Simulation summary

r²SCAN run on RbAg₂AuS₂ (space group C2/m) finished: static dielectric constant = 7.8
GGA-PBEsol run on KNa2ZnH5 (space group Immm), -0.5% biaxial strain in the (001) plane finished: static dielectric constant = 14.1
GGA-PBEsol run on Sr₂Ag₂AsPO₈ (space group Amm2) finished: static dielectric constant = 10.5
r2SCAN+D3(BJ) run on ZnZrF₆ (space group R3̄) finished: static dielectric constant = 7.8
r²SCAN run on 2H-ZnS, +1.5% shear strain between [0001] and [1-100] finished: static dielectric constant = 8.4; vs measured: unstrained ZnS (ZnS type): static permittivity = 8.3
r²SCAN run on Ca₄PAsI₂ (space group P2/m) finished: static dielectric constant = 11.6
GGA-PBEsol run on SrPbF₄ (space group R3̄m) finished: static dielectric constant = 16.0
r2SCAN+D4 run on ordered ZnSiP₀.₅As₁.₅ (space group C2) finished: static dielectric constant = 12.1
GGA-PBEsol run on SrSnF₆ (space group P312), +5.4% shear strain between [11-20] and [1-100] finished: static dielectric constant = 6.0
r2SCAN+D3(BJ)-ATM run on Li₆AsO₅I (space group F4̄3m) finished: static dielectric constant = 7.8
r2SCAN+D3(BJ) run on LiAl₂BiO₆ (space group R3) finished: static dielectric constant = 12.1
GGA-PBEsol run on Li7O2Cl3 (space group I4/mmm) finished: static dielectric constant = 16.6
r²SCAN run on AuBO₂ (space group Cc) finished: static dielectric constant = 5.3
r²SCAN run on CsIS2O (space group Cm) finished: static dielectric constant = 7.9
GGA-PBEsol run on RbLuTe₂ (space group P6₃/mmc) finished: static dielectric constant = 13.2
GGA-PBEsol run on Ti₃Pt₃SnSi₂ (space group Imm2) (remark: doubtful) finished: static dielectric constant = 24.1
GGA-PBEsol run on Rb2PdF3I (space group Amm2) (remark: doubtful) finished: static dielectric constant = 7.5
r2SCAN+D4 run on LiH (space group R3m), -4.5% biaxial strain in the (0001) plane, other dimensions held finished: static dielectric constant = 11.2; vs measured: unstrained LiH (Fm-3m): static permittivity = 12.9 (298 K, lithium-7 isotope)
r²SCAN run on Fr₂MgH₄ (space group I4/mmm) finished: static dielectric constant = 11.4
GGA-PBEsol run on CaZrO₃ (space group Cmcm) finished: static dielectric constant = 26.9; vs measured: CaZrO3 (perovskite, Pnma): static permittivity = 28 (ceramic, approximate)
r2SCAN+D3(BJ) run on gahnite (ZnAl₂O₄), -1.5% uniaxial strain along [111] finished: static dielectric constant = 8.3; vs measured: unstrained ZnAl2O4 (Fd-3m): static permittivity = 8.5 (microwave dielectric measurement)
GGA-PBEsol run on TaNbCo2Si2 (space group P-4m2), -0.75% biaxial strain in the (001) plane (remark: doubtful) finished: static dielectric constant = 30.9
GGA-PBEsol run on CaZnSbH (space group P3m1) finished: static dielectric constant = 21.9
GGA-PBEsol run on K₂ZnSnTe₄ (space group I4̄2m) (remark: doubtful) finished: static dielectric constant = 13.5